According to r²SCAN, orthorhombic Rb5Lu(O2)4 (space group I222) has a volume of 21.8 Å3/atom. At the r2SCAN+U level, monoclinic cesium titanium fluoride (CsTi2F6) (space group C2/c) shows a ΔEf of -3.47 eV atom⁻¹. At the r²SCAN level, LaIrH6 (space group R-3m) shows a theoretical density of 7.45 g/cm^3, an energy above the convex hull of competing phases of -90 meV/atom and an atomization energy per atom of 3.74 eV atom⁻¹. According to GGA-PBE, Dion–Jacobson RbSr2Nb3O10 has a ΔEf of -2.80 eV atom⁻¹. At the r2SCAN+U level, triclinic MnO(OH)2 (space group P-1) shows a maximum local magnetic moment of 2.52 μB, a magnetization of 0.00 T and an E(lowest non-FM order) − E(FM) of -1.4 meV per magnetic atom. At the r²SCAN level, cubic intermetallic Ta3Re (space group Fm-3m) shows a magnetic moment of 0.00 μ_B/atom. According to r2SCAN+U+rVV10, tetragonal silver iron bromide (AgFeBr4) (space group P-42c) has a magnetic moment of 0.00 μ_B/atom. At the HSE level, Ba2ZrSnO6 (space group Fm-3m) shows a calculated minimum direct energy gap of 5.90 eV. Experiment gives BaZr0.5Sn0.5O3 (alloy, Pm-3m) a band gap of 4.2 eV (UV-vis diffuse reflectance at room temperature). At the r²SCAN level, hexagonal manganese chromium sulfide (MnCr2S4) (space group P6_3mc) shows a ΔEf of -1.08 eV atom⁻¹. According to r2SCAN+rVV10, tetragonal rubidium lithium manganese phosphide (RbLiMn2P2) (space group P4/nmm) has a maximum local magnetic moment of 3.85 μB, a magnetization of 0.00 T and an E(lowest non-FM order) − E(FM) of -493 meV per magnetic atom. At the GGA-PBE level, hexagonal scandium iridium boride (ScIr3B2) (space group P6/mmm) shows a ΔEf of -0.38 eV atom⁻¹. According to r²SCAN, ClF5 (space group Cmc21) has a ΔEf of -0.67 eV atom⁻¹. According to r²SCAN, orthorhombic intermetallic LaMg2Ni (space group Cmcm) has a theoretical density of 4.58 g/cm^3, an energy above the convex hull of competing phases of -14 meV/atom, an atomization energy per atom of 3.21 eV atom⁻¹ and a D(EF) of 0.61 per eV per atom. At the r²SCAN level, monoclinic Gd4B3C4 (space group P2/m) shows a volume of 14.4 Å3/atom. Experiment gives Gd4B3C4 (P-1) a volume of 14.27 Å³/atom (293 K, diffraction). According to r2SCAN+rVV10, monoclinic lithium molybdenum oxide (LiMo2O4) (space group C2/m) has a volume of 10.3 Å3/atom. According to GGA-PBEsol, tetragonal silver antimonide (Ag3Sb) (space group I4/mmm) has a magnetic moment of 0.00 μ_B/atom. At the GGA-PBE level, wurtzite MnO (space group P63mc) shows a volume of 12.8 Å3/atom. Experimentally, it has a volume of 13.26 Å³/atom (diffraction). According to r²SCAN, NiCoAl2S4 (space group I-4) has a volume of 17.8 Å3/atom. According to r²SCAN, tetragonal cesium fluoride (CsF) (space group I4/mcm) (NM calculation) has a volume of 37.0 Å3/atom. When CsF (Fm-3m) is measured, the volume is 27.11 Å³/atom (diffraction). At the r2SCAN+U level, rhombohedral CrWO3F3 (space group R3) shows a theoretical density of 5.46 g/cm^3 and an energy above the convex hull of competing phases of 6 meV/atom. At the PET-MAD, harmonic (on a structure that the potential relaxed and DFT didn't) level, tetragonal sodium mercury fluoride (NaHg4F5) (space group P4/nmm) shows a wavenumber of the lowest-lying q = 0 optical phonon computed with an ML potential (negative for an unstable mode) of -33 cm-1, a highest Γ-point phonon frequency without LO-TO splitting (machine-learning potential) of 421 cm-1, a minimum phonon frequency over cell-doubling q-points with a machine-learned interatomic potential (negative values denote imaginary frequencies) of -34 cm-1, a largest imaginary phonon frequency from a machine-learning potential (given as negative, 0 if none) of -34 cm-1 and a phonon ω_max (MLIP) of 421 cm-1. At the GGA-PBE level, Ta3W2Ni2Os (space group P4mm) shows a volume of 15.3 Å3/atom. At the GGA-PBE level, tetragonal ruthenium titanium antimonide (Ru2TiSb) (space group I4/mmm) shows a magnetic moment of 0.23 μ_B/atom. According to GGA-PBE, tetragonal barium chromium chloride (BaCrCl4) (space group I4_1md) has a magnetic moment of 0.67 μ_B/atom. At the HSE level, TlLuF4 (space group Pbcm) shows a calculated energy band gap of 5.52 eV. According to GGA-PBE, YC4 (space group Pbam) has a volume of 10.2 Å3/atom. At the r²SCAN level, triclinic lithium iron oxide (Li2Fe3O5) (space group P-1) shows a maximum local magnetic moment of 3.82 μB, a magnetization of 1.15 T, a spin polarization ratio at the Fermi energy (absolute value) of 100 % and an E(lowest non-FM order) − E(FM) of -28 meV per magnetic atom. At the r²SCAN level, cubic K2GeF6 shows a theoretical density of 3.23 g/cm^3, an energy above the convex hull of competing phases of 9 meV/atom and an atomization energy per atom of 4.20 eV atom⁻¹. In the lab, K2GeF6 (Fm-3m) shows a density of 3.01 g/cm³ (cubic). At the GGA-PBE level, orthorhombic LiMnPO4 (space group Cmcm) shows a maximum local magnetic moment of 4.12 μB, a magnetization of 0.00 T and an E(lowest non-FM order) − E(FM) of -42 meV per magnetic atom. Experiment gives LiMnPO4 (olivine, Pnma) an ordered moment of 5.2 μB (for Mn, neutron diffraction). At the r2SCAN+rVV10 level, tetragonal sodium copper selenide (NaCu6Se2) (space group P4/mmm) shows a magnetic moment of 0.00 μ_B/atom. At the GGA-PBE level, monoclinic magnesium niobium cobalt antimonide (MgNb2Co3Sb3) (space group Cc) shows a ΔEf of -0.41 eV atom⁻¹. According to r²SCAN, Ni2SiO4 (space group Fd-3m) has a theoretical density of 5.35 g/cm^3, an energy above the convex hull of competing phases of 4 meV/atom and an atomization energy per atom of 5.58 eV atom⁻¹. In the lab, it shows a density of 5.348 g/cm³ (γ (spinel), 296 K, X-ray diffraction).